Simulation summary

- LuHAt2 (P63/mmc): HSE06+D3 computed band-gap energy 3.31 eV
- Ga2Al2As3Bi (Fmm2): PBEsol (remark: doubtful: the gap is so narrow that the bands may be inverted) effective mass of electrons 0.03 m_e
- ordered Cs0.5Rb0.5K2TeH (I4/mmm), [110] axis strained uniaxially by -3%: PET-MAD-S 1.6 (machine-learned potential) strain energy E_s 2.590 meV/atom, applied uniaxial stress (σ > 0 for tension) -0.847 GPa
- RuLaBN (P4/nmm): r2SCAN D(E) averaged from about 0.2 eV below to about 0.2 eV above E_F 0.418 states/eV per atom
- Al6GaSb3As4 (C2/m): r2SCAN (remark: without LO-TO splitting) highest-frequency Γ mode without LO–TO splitting 278 cm^-1
- ordered Mg2.5Cd0.5Zn2Sn (I4/mmm), (001) in-plane biaxial strain of +1.6%: PBEsol D(E) averaged from about 0.4 eV below to about 0.4 eV above E_F 0.350 states/eV per atom, strain energy E_s 1.599 meV/atom, average in-plane stress (tensile positive) 1.031 GPa
- Fe2Pt (Cmmm), on the lattice of Fe2Co: HSE06 D(E) averaged from about 0.2 eV below to about 0.2 eV above E_F 0.307 states/eV per atom, spin polarisation near the Fermi level -30.72 %, largest atomic spin magnetic moment 3.251 μB
- Hg4Mg2SeTe5 (Cm): HISS hole effective mass (harmonic mean over directions) 0.179 m_e
- ordered Sc0.5In0.25Al0.25N (R3m): PBEsol bulk modulus B_0 213 GPa
- Ag8W (I4/mmm): optB88-vdW (remark: doubtful: it includes the strain energy of another functional's geometry) ΔH_f 0.32 eV per atom
- Hf2ZrSSe5 (P3m1): r2SCAN+rVV10 (remark: doubtful: it includes the strain energy of another functional's geometry) ΔH_f -1.61 eV per atom
- Ca4Sr2Te5Se (C2/m): r2SCAN static dielectric constant κ 11.7
- ordered Hg0.25Zn0.75Se0.25Te0.75 (R3m): N12 volume 28.5 Å3/atom
- FeB-type titanium monosilicide (Pnma), (100) in-plane biaxial strain of +0.8%: HSE06 D(E) averaged from about 0.2 eV below to about 0.2 eV above E_F 0.184 states/eV per atom, strain energy E_s 1.800 meV/atom, average in-plane stress (tensile positive) 2.412 GPa
- ZnRh2Ge (P4/mmm): PET-MAD-S 1.6 (machine-learned potential) single-crystal elastic constant C44 77.97 GPa, Hill-averaged Poisson ratio 0.323, polycrystalline longitudinal sound velocity 4.949 km/s, transverse sound velocity v_t of the polycrystalline aggregate 2.529 km/s, Θ_D (elastic) 353.7 K
- ordered Mg0.5Zn0.5Te (I-42d), (110) in-plane biaxial strain of -1%: HSE06 volume 31.0 Å3/atom
- VBa2O4 (I4/mmm), (100)-plane biaxial strain: +3%, cell clamped out of plane: PBEsol+SOC D(E) averaged from about 0.2 eV below to about 0.2 eV above E_F 0.583 states/eV per atom, largest atomic spin magnetic moment 0.767 μB, maximum absolute local orbital moment 0.047 μB
- ZnPtRhNb (F222): r2SCAN unit-cell parameter a 5.628 Å, b-axis length 5.629 Å, c lattice constant 7.522 Å, theoretical density 12.72 g/cm³, avg. NN distance r_NN 2.738 Å, average bond length from Nb to its 12 closest atoms 2.763 Å
- PbFe2Ba3O9 (P-3m1): mBEEF (remark: not the ground state) D(E) averaged from about 0.4 eV below to about 0.4 eV above E_F 0.125 states/eV per atom, spin polarisation near the Fermi level 60.23 %, largest atomic spin magnetic moment 3.450 μB
- alpha-silver gallium oxide (R-3m), (0001) in-plane biaxial strain of -3%: LAK volume 11.9 Å3/atom; vs measured: unstrained AgGaO2 (Pna21): volume = 13.59 Å³/atom (293 K, diffraction)
- Rh2Re (Cmcm): PBEsol volume 13.7 Å3/atom
- BeZn4SeTe4 (Imm2): r2SCAN (remark: without LO-TO splitting) highest-frequency Γ mode without LO–TO splitting 439 cm^-1
- AlAgIrMg (F-43m): MS2 D(E) averaged from about 0.2 eV below to about 0.2 eV above E_F 0.349 states/eV per atom, average electron speed at the Fermi level 8.534 10⁵ m/s
- AlBAs2 (P-4m2), (100) in-plane biaxial strain of -3%: PET-OMAD-S (machine-learned potential) volume 17.2 Å3/atom